DFT results

PBE gives Zr4CBi4 [I4/mmm] (remark: doubtful: it includes the strain energy of another functional's geometry) a formation energy of 0.2 eV per atom. PBEsol predicts that NaYPd10 [P6/mmm] (+0.8% uniaxial strain along [0001]) has a lattice constant a of 5.199 Å, a lattice constant c of 8.855 Å, a density of 9.422 g/cm³, a mean distance to the nearest neighbour of 2.692 Å, a shortest distance from Na to its first shell of neighbours of 3.002 Å and a longest distance from Na to its first shell of neighbours of 3.002 Å. PBEsol predicts that Hf$_3$ZrN$_4$ [C2/m] (uniaxial [010] strain of -3%) has a volume of 11 Å³ per atom. LDA gives Cd$_2$Br$_3$I [P-6m2] a formation energy of -0.8 eV per atom. PBEsol gives Li$_2$CoGeO$_4$ [P2/m] (uniaxial [010] strain of -1%) a volume of 9 Å³ per atom. PBE+U gives MgZn$_3$O$_4$ [Pmm2] (uniaxial [100] strain of -1.6%) (remark: doubtful) a hole mass (harmonic mean over directions) of 0.735 m_e. WC predicts that CuPt-ordered InAlP2 [R3m] (at 1 GPa) has a calculated smallest direct gap of 1.590 eV. Experimentally, Al0.5In0.5P (alloy, F-43m) has a smallest direct gap of 2.69 eV (film, 5 K). HSE06@PBE predicts that ZrRuN$_2$ [R-3m] (uniaxial [11-20] strain of -1.5%) has a calculated band gap of 1.5 eV.